formula, symmetry, system, functional, remark, result, observed
MoCo4Ni3, "I4/mmm, No. 139", pressurized to 6 GPa, DFT-r2SCAN, -, theoretical energy band gap 0.00 eV, -
B7N2P5, "I-4m2, No. 119", -, AM05, doubtful: it includes the strain energy of another functional's geometry, enthalpy of formation -0.29 eV/atom, -
C4O2Se4, "P2_1/c, No. 14", biaxially strained by -0.75% in the (010) plane, EV93, -, theoretical energy band gap 2.73 eV, -
Hf5Fe4Al, "P4/mmm, No. 123", -, MACE-MPA-0 (machine-learned potential), without LO-TO splitting, ω_max(Γ) 244 cm-1, -
C12H12S4, "P2_1/c, No. 14", -, rVV10, doubtful: the cell isn't fully relaxed, hole conductivity effective mass (directional harmonic mean) 0.910 m_e, -
MgPb4S2Se3, R3m, -, DFT-HSE06, -, "theoretical direct gap Eg,dir 1.851 eV", -
Mn2SbBi, "R-3m, No. 166", with the lattice vectors of Sc2SbBi, PBEsol+DMFT, -, largest paramagnetic-state d-shell local moment at long times 3.882 Bohr magnetons; largest instantaneous d-shell magnetic moment 3.969 Bohr magnetons, -
Ba2NiPtO6, "P3m1, No. 156", -, DFT-r2SCAN, -, theoretical energy band gap 1.21 eV, -
C6H3F3, "C2/c, No. 15", pressurized to 4.5 GPa, rVV10, -, average volume per atom 8.8 A^3/atom, "C6H3F3 (C2/c) at ambient pressure: volume = 11.65 Å³/atom (233 K, diffraction)"
Cs2CaSnO4, "P-1, No. 2", "chemically ordered, P-1", MS-B86bl, doubtful: it includes the strain energy of another functional's geometry, ΔE vs. P2/m order -17.24 meV per atom, -
Al5InP2As4, "P3m1, No. 156", -, DFT (LDA), -, theoretical energy band gap 0.73 eV, -
LiSe8, "Cm, No. 8", -, rMS-RPBEl, doubtful: it includes the strain energy of another functional's geometry, enthalpy of formation 0.03 eV/atom, -